Simulation summary

1. Ir2Co3Ni (space group C2/m): SevenNet-0 (machine-learned potential) lowest zone-center optical phonon frequency (negative if imaginary) 94.75 1/cm
2. Pb4SSeTe2 (space group Pm): rev-vdW-DF2 average volume per atom 31.7 A^3/atom
3. Nb2AsP3 (space group Cm), -2.25% uniaxial strain along [001]: DFT-PBE average volume per atom 16.5 A^3/atom
4. AgZn (space group P4/mmm): DFT-r2SCAN (remark: without LO-TO splitting) top zone-centre optical mode 157 1/cm
5. Pb2ZrSnO6 (space group P4/mmm): revPBE average volume per atom 14.8 A^3/atom
6. PbTiBr6, nanosheet: DFT-HSE06 calculated energy gap 2.37 eV
7. NbMoN2Cl2 (space group P-6m2): PBE+D3(BJ) average volume per atom 14.6 A^3/atom
8. InGaSe2 (space group P63mc): PET-OMat-S+D3(BJ) (machine-learned potential) lowest zone-center optical phonon frequency (negative if imaginary) 18.11 1/cm
9. manganese mononitride (space group Fm-3m): DFT-PBE DOS within ~0.2 eV of EF 0.610 states/eV per atom, average Fermi velocity 5.079 10⁵ m/s, spin polarization around the Fermi energy -17.81 %, largest local magnetic moment (spin contribution) 2.399 μ_B; vs measured: MnN (theta-MnN, tetragonally distorted NaCl type, I4/mmm): ordered moment = 3.3 μB (for Mn, 300 K, neutron powder diffraction)
10. MnRhNiSn (space group F-43m), P = 5 GPa: DFT-PBEsol calculated energy gap 0.00 eV
11. SnZn3Hf4O12 (space group Im-3): DFT-PBEsol average volume per atom 11.8 A^3/atom
12. Sn5Si3 (space group P3m1), ε_biax = +1.5% in the (0001) plane, all other strains zero: GFN1-xTB (tight binding) strain energy per atom 5.067 meV per atom, ⟨σ∥⟩ (tension positive) 1.872 GPa
13. Hf2WMoSi8 (space group Cmm2): DFT-r2SCAN heat of formation -0.30 eV/atom
14. TaW2MoS8 (space group P-6m2): PBE+D3(BJ) average volume per atom 17.7 A^3/atom
15. Sn4SSe7 (space group C2), keeping the Ge4SSe7 lattice: DFT-PBE hole effective mass (harmonic mean over directions) 0.373 m_e
16. CdSc2S4 (space group I-4): PET-OMAD-S+D3(BJ) (machine-learned potential) G_VRH 8.12 GPa, polycrystalline Young's modulus (Hill) 22.15 GPa, elastic constant C11 34.02 GPa, elastic constant C12 22.79 GPa, elastic constant C13 24.52 GPa, elastic constant C33 33.10 GPa
17. InGaAl4N6 (space group Cm), +1.6% biaxial strain in the (100) plane: HSE06@PBE calculated energy gap 3.65 eV
18. Ge2Si3C3Sn2 (space group R3m), (0001) biaxial strain, ε = +2.4%: DFT-r2SCAN calculated energy gap 0.00 eV
19. TaW6Mo (space group R-3m), +2.25% shear deformation between [0001] and [1-100]: DFT-r2SCAN mean nearest-neighbour (NN) spacing 2.731 angstrom, shortest bond length from W to its first coordination sphere 2.727 angstrom, distance from W to its farthest first-shell neighbor 2.788 angstrom
20. GaAl2As3 (space group I-4m2), +2% biaxial strain in the (001) plane: MACE-MPA-0 (machine-learned potential) average volume per atom 23.9 A^3/atom
21. TaWSe4 (space group P-6m2), -1% uniaxial deformation along [11-20]: DFT (LDA) DOS within ~0.2 eV of EF 0.439 states/eV per atom
22. B1 indium(III) arsenide: MS2 calculated energy gap 0.00 eV; vs measured: InAs (sphalerite, F-43m): band gap = 0.36 eV (at Γ)
23. WMoO6 (space group P4mm), +1.6% uniaxial deformation along [100]: BLYP strain energy per atom 2.254 meV per atom, σ_uniaxial (tensile > 0) 3.151 GPa
24. NbMoCN (space group P3m1), +0.5% uniaxial deformation along [0001]: DFT-r2SCAN lattice parameter along the a axis 2.952 angstrom, c lattice constant 5.565 angstrom, crystallographic density Dx 8.495 g/cm3, mean nearest-neighbour (NN) spacing 2.176 angstrom, shortest bond length from C to its first coordination sphere 2.151 angstrom, distance from C to its farthest first-shell neighbor 2.223 angstrom